Simulation summary

Task: estimate the PBEsol result for Cu2PdSn (space group Pmn2_1).
Answer: crystal density 10.08 g/cm3, mean nearest-neighbour distance 2.677 Å, a 4.390 Å, unit-cell parameter b 4.828 Å, unit cell dimension c 5.473 Å and mean nearest-neighbour (NN) distance of copper for a coordination number of 12 2.735 Å

Q: What does LDA give for Mn2Fe2Pt2CoNi (space group Pm) (SL with (m, n) = (1, 1)) (remark: doubtful: it includes the strain energy of another functional's geometry)?
A: The heat of formation is 0.18 eV/atom.

Measurements on PbTiO3 (P4mm) find a = 3.904, c = 4.157 Å (295 K, experimental ambient value quoted from Joseph et al.) and a density of 7.9 g/cm³ (single crystal).
Task: estimate the PBE result for tetragonal PbTiO3 (space group P4mm).
Answer: a 3.842 Å, unit cell dimension c 4.760 Å, crystal density 7.163 g/cm3, mean nearest-neighbour distance 1.993 Å and mean nearest-neighbour (NN) distance of lead for a coordination number of 4 2.488 Å

Q: What does RPBE give for a two-dimensional crystal of WSeTe (bilayer, one layer rotated by 180°, Se directly above Te)?
A: The computed min. direct gap is 0.952 eV.